Simulation summary

Within PET-MAD-S 1.6 (machine-learned potential), CMoSiW in #156 is found to have a mean atomic volume of 12.5 Å3/atom.
Within PW91, Pt2Si3 in #164 is found to have a density of states within about 0.2 eV of the Fermi energy of 0.451 states/eV per atom.
half-Heusler PtSbSc was studied in DFT-LDA, where its mean atomic volume equals 20.4 Å3/atom.
SiC in P-6m2 was studied in PET-OMAD-S (machine-learned potential), where its G_Hill equals 137.7 GPa, its VRH-averaged elastic modulus E equals 333.3 GPa, its elastic stiffness c11 equals 438.6 GPa, its elastic stiffness c12 equals 105.3 GPa, its elastic stiffness c13 equals 24.31 GPa and its elastic stiffness c33 equals 542.1 GPa. As measured, SiC (α, P63mc) has a shear modulus of 179 GPa and a Young's modulus of 430 GPa (ceramic, extrapolated to zero porosity).
Within DFT-LDA, shandite-type Ni3S2Sn2 in #166 (-0.75% biaxial strain parallel to (0001)) is found to have a mean atomic volume of 15.2 Å3/atom. As measured, unstrained Ni3S2Sn2 (R-3m) has a volume of 16.19 Å³/atom (diffraction).
zinc(II) selenide (under 1.5 GPa) was studied in DFT (PBEsol), where its lattice thermal conductivity (κ_xx + κ_yy + κ_zz)/3 at 300 K equals 21.39 W m-1 K-1 and its directionally averaged lattice thermal conductivity at 300 K without isotope scattering equals 22.57 W m-1 K-1. In experiments on ZnSe (F-43m) at ambient pressure, the thermal conductivity is 18 W/(m K) (300 K, CVD material).
Pd in Fm-3m (at 8 GPa) was studied in GFN1-xTB (tight binding), where its mean atomic volume equals 15.1 Å3/atom. Experiment gives Pd (Fm-3m) at ambient pressure a volume of 14.75 Å³/atom (diffraction).
LiMg2P2 in I4/mmm was studied in rev-vdW-DF2, where its mean atomic volume equals 19.7 Å3/atom.
Within r2SCAN meta-GGA, hexagonal molybdenum phosphide is found to have a mean atomic volume of 14.4 Å3/atom. Experimentally, it has a volume of 14.35 Å³/atom (diffraction).
Within PET-MAD-S 1.6 (machine-learned potential), calcite-type scandium borate (under 3 GPa) is found to have a lattice thermal conductivity (κ_xx + κ_yy + κ_zz)/3 at 300 K of 17.09 W m-1 K-1, an in-plane (⊥ c) lattice thermal conductivity at 300 K of 16.79 W m-1 K-1, a lattice thermal conductivity in the c direction at 300 K of 17.68 W m-1 K-1 and a directionally averaged lattice thermal conductivity at 300 K without isotope scattering of 17.24 W m-1 K-1. In experiments on ScBO3 (R-3c) at ambient pressure, the thermal conductivity is 23 W/(m K) (along c, 300 K, absolute steady-state longitudinal heat flow).
Within DFT (PBEsol), sodium hexafluoroantimonate(V) in #225 (under 6 GPa) is found to have a wavenumber of the lowest-lying optical phonon at the Brillouin zone centre (negative if imaginary) of -93.47 cm⁻¹.
Within PW91, LaRu2 in #191 is found to have a mean atomic volume of 22.9 Å3/atom. Experimentally, LaRu2 (Fd-3m) has a volume of 19.05 Å³/atom (diffraction).
Within HSE06@PBE, AlBN2 in #115 (-1% biaxial strain parallel to (110)) is found to have a theoretical minimum direct energy gap of 4.359 eV.
chalcopyrite silver gallium telluride was studied in PET-OMAD-S (machine-learned potential), where its mean atomic volume equals 30.0 Å3/atom. As measured, it has a volume of 29.51 Å³/atom (diffraction).
Within DFT-LDA, VCr in Pm-3m is found to have a mean atomic volume of 11.6 Å3/atom.
Within WC, zvyagintsevite (PbPd3) is found to have a density of states within about 0.2 eV of the Fermi energy of 0.324 states/eV per atom and a Fermi-surface average of v_F of 2.235 10⁵ m/s.
wurtzite zinc(II) sulfide in #186 (+2% biaxial strain parallel to (0001)) was studied in DFT (PBEsol), where its theoretical band gap equals 2.06 eV. Experiment gives unstrained ZnS (2H, P63mc) a band gap of 3.91 eV (2 K, gap at Gamma).
Within PBE+D3(BJ), mercuric telluride in #216 is found to have a mean atomic volume of 35.6 Å3/atom. Measurements on it find a volume of 33.85 Å³/atom (diffraction).
Within spline MEAM (force field), hcp titanium (-3.6% biaxial strain parallel to (0001)) is found to have a wavenumber of the lowest-lying optical phonon at the Brillouin zone centre (negative if imaginary) of 118.8 cm⁻¹.
BC2Pd2 in #139 was studied in MACE-MPA-0 (machine-learned potential), where its mean atomic volume equals 10.7 Å3/atom.
indium in #139 (+1.5% biaxial strain parallel to (001)) was studied in AM05, where its mean atomic volume equals 26.1 Å3/atom. Experimentally, unstrained In (I4/mmm) has a volume of 26.02 Å³/atom (diffraction).
Within SevenNet-l3i5 (machine-learned potential), Al4CuRu in #97 is found to have a wavenumber of the lowest-lying optical phonon at the Brillouin zone centre (negative if imaginary) of 108.8 cm⁻¹.
NNbTa in #129 was studied in DFT (PBEsol), where its bulk modulus K equals 274 GPa.
AlGa2N2P in #119 was studied in SevenNet-0 (machine-learned potential), where its mean atomic volume equals 14.2 Å3/atom.